Computed values

| Crystal | Space group | System | Functional | Remark | Result | experiment |
|---|---|---|---|---|---|---|
| Zr3S5Se | P3m1 | - | rev-vdW-DF2 | - | mean atomic volume 22.6 Å³/atom | - |
| MnFeBaP2 | I-4m2 | - | PBEsol | - | D(E) averaged from about 0.4 eV below to about 0.4 eV above E_F 0.846 states/eV per atom; spin polarization ratio near the Fermi energy -35.09 %; Voigt–Reuss–Hill shear modulus 47.06 GPa; Young's modulus (Voigt–Reuss–Hill average) 120.7 GPa; ω_max(Γ) of the simulation cell 422.2 cm-1; highest spin magnetic moment among all atomic sites 0.869 μB | - |
| Al2GaIn2N5 | I-4m2 | - | mBEEF | - | hole conductivity effective mass (directional harmonic mean) 0.452 m0 | - |
| Sr3Zn2Sn2 | Immm | +1.5% biaxial strain in the (001) plane | r2SCAN | - | mean atomic volume 31.7 Å³/atom | - |
| Al2NbZr3C2 | P3m1 | under biaxial strain of -1% in the (0001) plane | LDA | - | D(E) averaged from about 0.2 eV below to about 0.2 eV above E_F 0.374 states/eV per atom | - |
| Mn2CdO4 | Imma | - | MS1 | - | highest spin magnetic moment among all atomic sites 4.414 μB | - |
| Cu2GeS3 | Imm2 | under biaxial strain of +1% in the (001) plane | r2SCAN | - | lattice parameter a 3.784 Å; b-axis lattice constant 11.21 Å; lattice constant c 5.212 Å; ρ_calc 4.444 g/cc; ⟨d_NN⟩ 2.252 Å; smallest first-neighbour distance of copper 2.276 Å | unstrained Cu2GeS3 (tetragonal): density = 4.46 g/cm³ (experimental, not X-ray) |
| CdZn5SiO8 | Immm | - | PBEsol | - | mean atomic volume 10.6 Å³/atom | - |
| ScSeF | Pmmn | - | HSE06+D3 | doubtful | m_e* 4.24 m0 | - |
| TiZnCdSe4 | I-4 | - | r2SCAN | doubtful | m_e* 0.69 m0 | - |
| MgPbSeTe | Pmn21 | - | r2SCAN | - | Voigt–Reuss–Hill shear modulus 13.23 GPa; Young's modulus (Voigt–Reuss–Hill average) 33.98 GPa; Poisson's ratio (Hill) 0.284; polycrystalline longitudinal sound velocity 2.745 km/s; polycrystalline transverse sound velocity 1.507 km/s | - |
| C2H8N2 | P21/c | - | DSH | - | calculated VBM–CBM gap 8.09 eV | - |
| ZrRuFeSn | F-43m | - | BLYP | - | D(E) averaged from about 0.4 eV below to about 0.4 eV above E_F 0.383 states/eV per atom | - |
| In4Ti7 | R-3m | ε = +1% along [0001], all other strain components zero | PBEsol | doubtful | highest spin magnetic moment among all atomic sites 0.351 μB | - |
| SrRbCsH4 | Cmcm | - | PBEsol | - | ρ_calc 3.031 g/cc; ⟨d_NN⟩ 2.540 Å; lattice parameter a 6.689 Å; b-axis lattice constant 15.18 Å; lattice constant c 6.691 Å; average Sr-site bond length (6 nearest neighbors) 2.393 Å | - |
| Pb2SnSiP4 | I-4 | - | r2SCAN | - | heat of formation 0.02 eV per atom | - |
| MgMnNb6 | Pm-3 | -1.6% strain applied along the [111] axis | r²SCAN+SOC | - | mean atomic volume 17.1 Å³/atom | - |
| Ca2Pt2In | C2/c | +0.5% biaxial strain in the (100) plane | PBEsol | - | calculated VBM–CBM gap 0.00 eV | - |
| IrCuN4 | Cmmm | - | HSE06 | - | mean atomic volume 10.1 Å³/atom | - |
| Mo3Rh | Pm-3n | - | PBEsol | - | mean atomic volume 15.0 Å³/atom | - |
| IrRu3WSi5 | P4mm | - | vdW-DF-cx | doubtful: it includes the strain energy of another functional's geometry | heat of formation -0.43 eV per atom | - |
| TaNO2F6 | C2/m | - | SevenNet-l3i5+D3(BJ) (machine-learned potential) | doubtful: it relaxed to a cell whose proportions differ from the given one's by over 8% | lowest optical-branch frequency at the BZ center (negative for an imaginary mode) 35.12 cm-1 | - |
| AgLa3N3 | P4/mmm | - | HSE06 | - | heat of formation -1.07 eV per atom | - |
| AlCr2YO6 | R3 | R3 atomic arrangement with 50% mixed pairs | HSE06 | not the ground state | net magnetic moment μ 0.60 μB/atom | - |
| Al6NiRh3 | Amm2 | at 8 gigapascals | r2SCAN | - | D(E) averaged from about 0.2 eV below to about 0.2 eV above E_F 0.419 states/eV per atom | - |
| Pt3Co5Pd2 | P3m1 | on the lattice of Fe3Co5Pd2 | r2SCAN | - | net magnetic moment μ 1.14 μB/atom | - |
| Sc3O4Br | P4/mmm | - | MACE-MPA-0 (machine-learned potential) | - | mean atomic volume 14.6 Å³/atom | - |
| Al5P4As | R-3m | - | PBEsol | - | D(E) averaged from about 0.2 eV below to about 0.2 eV above E_F 0.310 states/eV per atom | - |
| Hg4SSe3 | Amm2 | - | Stillinger-Weber (force field) | - | mean atomic volume 27.3 Å³/atom | - |
| CrPt3 | P63/mmc | spins parallel | LDA | - | net magnetic moment μ 0.57 μB/atom | Cr0.25Pt0.75 (Pm-3m): saturation moment per atom = 0.63 μB (spontaneous magnetization) |
| Pb5Be2S5Se2 | Cm | - | SCAN | doubtful: it includes the strain energy of another functional's geometry | heat of formation -0.64 eV per atom | - |
| PdPt2Ni8Mn | Amm2 | - | r2SCAN | - | ρ_calc 11.68 g/cc; ⟨d_NN⟩ 2.545 Å; lattice parameter a 3.633 Å; b-axis lattice constant 5.162 Å; lattice constant c 15.48 Å; average Ni-site bond length (12 nearest neighbors) 2.574 Å | - |